First-principles data

## ferroelectric orthorhombic hafnium oxide(100) surface, film thickness 13.2 Å
LDA results
remark: doubtful: it includes the strain energy of another functional's geometry
surface energy: 2.08 J/m2

## rutile SnO2 in P42/mnm, neutral O interstitial, 24-atom cell
PBEsol results
largest shift of a host atom: 0.724 Å

## ZrHfN2 in No. 141
PBE results
lattice constant a: 4.567 Å
lattice constant c: 9.129 Å

## Si2As2O in Cmc21, (010) surface, 6.3 Å film
PBEsol results
mean distance to the nearest neighbour: 1.950 Å
distance between the film's outermost nuclei: 3.082 Å
shortest distance between two atoms: 1.671 Å

## NiPt5Si3 in No. 38
PBEsol results
formation energy: -0.65 eV/atom

## brucite-type H2CdO2, 2D sheet, layer count 1
rev-vdW-DF2 results
electron affinity: 2.50 eV

## MnFeCoSi in F-43m
revPBE results
density of states within about 0.4 eV of the Fermi level: 0.799 states/eV per atom
spin polarisation near the Fermi level: 35.39 %
largest spin moment on one atom: 2.410 μB
lab value: ordered moment 2.22 μB (polycrystal, for Mn, 295 K, XMCD sum rules)

## SnCdTe3(11-20) surface in No. 160, film thickness 4.4 Å
PET-OMat-S (machine-learned potential) results
surface energy: 0.00 J/m2

## WSTe in No. 186, 2D sheet, layer count 1
PBE+D3(BJ) results
mean distance to the nearest neighbour: 2.524 Å
height between the outermost atoms: 3.407 Å
lattice constant a: 3.324 Å

## zincblende tantalum carbide(110) surface, film thickness 10.2 Å
rev-vdW-DF2 results
calculated band gap: 0.00 eV

## Re (rhenium) in No. 194, (10-11) surface plane, film thickness 8.7 Å
PBEsol results
work function: 4.47 eV
lab value: Re (hcp, P63/mmc): work function 4.95 eV (polycrystal, approximate)

## InScYN3, slab model of the (010) surface, ca. 7 Å thick, in the ordered crystal's own setting, outermost Y sites occupied by Bi
HSEsol results
calculated band gap: 1.25 eV

## GaIn3N4 in No. 156
PBE0 results
calculated widest gap near the Fermi level: 1.591 eV
calculated gap between filled and empty levels: 1.591 eV

## Ga4TeSe2S in No. 8
LDA results
electron effective mass: 0.12 m_e

## HfZrSi2 in Pmc21
PET-MAD-S 1.6 (machine-learned potential) results
volume: 17.3 Å³/atom

## GeBi2SeTe3 in R3m
rev-vdW-DF2 results
volume: 30.3 Å³/atom

## AlInSb2 in No. 115, Sn dopant on a Sb site, 1 of 16 replaced
PBEsol results
remark: doubtful
substitution energy: 0.72 eV

## Li4Zn4AsP3 in P-43m
PET-OMat-S (machine-learned potential) results
shear modulus (Hill average): 54.37 GPa
Young's modulus (Hill average): 123.7 GPa
highest zone-centre vibration of the computed cell: 394.5 cm⁻¹
energy of mixing from LiZnP and LiZnAs in the F-43m structure: 3.987 meV/atom
Poisson's ratio (Hill average): 0.137
longitudinal speed of sound in a polycrystal: 5.769 km/s

## HfSSe in No. 156, 2D sheet, 3 monolayers
r2SCAN results
remark: doubtful
electron affinity: 5.16 eV

## Zn2Cd2S3Se in No. 156, Au dopant on a Cd site (next to 1 S and 3 Se), 1 of 8 replaced
HSE06 results
calculated widest gap near the Fermi level: 1.434 eV
calculated gap between filled and empty levels: 0.000 eV

## ZrOSe(001) surface in No. 198, film thickness 5.8 Å
HSE03 results
electron affinity: 3.16 eV

## pyrochlore yttrium zirconate, neutral vacancy on the Y sublattice, simulation box of 44 atoms
r2SCAN results
mean outward shift of the defect site's first shell of neighbours: 0.223 Å
largest shift of a host atom: 0.345 Å

## molybdenum trioxide-II, 2D sheet, layer count 1
r²SCAN+rVV10 results
electron affinity: 6.90 eV
lab value: MoO3 (Pnma): electron affinity 6.4 eV

## In3PAsSb(100) surface in No. 44, film thickness 6.5 Å
PBE results
electron affinity: 4.44 eV